- WMo4S10 in Cm, +1% biaxial strain in the (100) plane: PBE+D3(BJ) cell length a 14.97 angstrom, lattice constant b 3.185 angstrom, unit-cell parameter c 11.01 angstrom, density 5.630 g/cm³, nearest-neighbor distance averaged over all atoms 2.400 angstrom, minimum first-shell distance around Mo 2.396 angstrom
- MoCrB4 in P6/mmm: DFT-PBEsol calculated band gap 0.00 eV
- ScInGa2O6 in P3m1, at 4 GPa: DFT-PBEsol relative volume variation -2.124 %
- intermetallic CoFe in R-3m: DFT-PBEsol volume 10.9 Å³ per atom; vs lab value: CoFe (Pm-3m): volume = 11.66 Å³/atom (diffraction)
- ruthenium cobalt silicide RuCo<sub>3</sub>Si<sub>4</sub> in R3, +5.4% shear, axes [1-100] and [0001]: DFT-PBE calculated band gap 0.00 eV
- intermetallic TbYAl<sub>4</sub> in P6/mmm, -2.4% (11-20) biaxial strain: DFT-PBEsol density of states N(E) averaged over approximately E<sub>F</sub> ± 0.2 eV 1.524 states/eV per atom, spin polarization around the Fermi energy -73.55 %, highest spin moment of any atom 5.970 μ_B, E<sub>strain</sub> 11.63 meV/atom, mean in-plane normal stress in the tension-positive convention -4.383 GPa
- ZrSiSe in P4/nmm: DFT-PBEsol volume 18.0 Å³ per atom; vs lab value: volume = 18.30 Å³/atom (diffraction)
- magnesium lead fluoride Mg<sub>3</sub>PbF<sub>8</sub> in Pm-3m: SevenNet-0 (machine-learned potential) (remark: without LO-TO splitting) highest-frequency Γ mode without LO–TO splitting 461 cm^-1
- indium selenide In<sub>6</sub>Se<sub>7</sub> in P2<sub>1</sub>/m, at 1 GPa: DFT (r2SCAN) volume 25.8 Å³ per atom; vs lab value: In6Se7 (P21) at ambient pressure: volume = 25.55 Å³/atom (diffraction)
- GeSb<sub>2</sub>Se<sub>4</sub> in I-4m2: DFT (LDA) lowest Γ-point phonon frequency excluding acoustic modes (imaginary reported as negative) -97.86 cm^-1
- hcp Cu in P63/mmc, +1.6% biaxial strain in the (0001) plane, other dimensions held: SevenNet-0 (machine-learned potential) lowest Γ-point phonon frequency excluding acoustic modes (imaginary reported as negative) 101.3 cm^-1
- GeSe, atomically thin sheet: DFT (LDA) (remark: doubtful) effective mass of electrons 0.12 m_0